Computed values

Within RPA@r2SCAN, MgNbFeAl (F-43m) (remark: doubtful: it includes the strain energy of another functional's geometry) is found to have a ΔHf of -0.09 eV per atom.

monoclinic Na2HgSiSSe3 (Cm) was studied in hybrid DFT (HSE06), where its ΔHf equals -0.78 eV per atom.

Within hybrid DFT (HSE06), tetragonal MgPt6Ga (P4/mmm) is found to have a ΔHf of -0.64 eV per atom.

Experimentally, PuAl3 (9-layer polytype, R-3m) has a formation enthalpy of -180.7 kJ/mol (solution calorimetry). Within DFT (PBEsol), PuAl3 (Pm-3m) (remark: not the ground state; doubtful) is found to have a ΔHf of -0.33 eV per atom.

Within DFT (PBEsol), tetragonal CsRb2ReO4 (P-42c) is found to have a ΔHf of -1.68 eV per atom.

Within DFT (PBEsol), cubic PdTaF6 (Fm-3m) is found to have a ΔHf of -2.42 eV per atom.

HgCd4Te5 (R3m) was studied in r2SCAN+rVV10 (remark: doubtful: it includes the strain energy of another functional's geometry), where its ΔHf equals -0.44 eV per atom.

Within PET-OMat-S (machine-learned potential), Zn7Al3 (C2/m) is found to have a ΔHf of 0.02 eV per atom.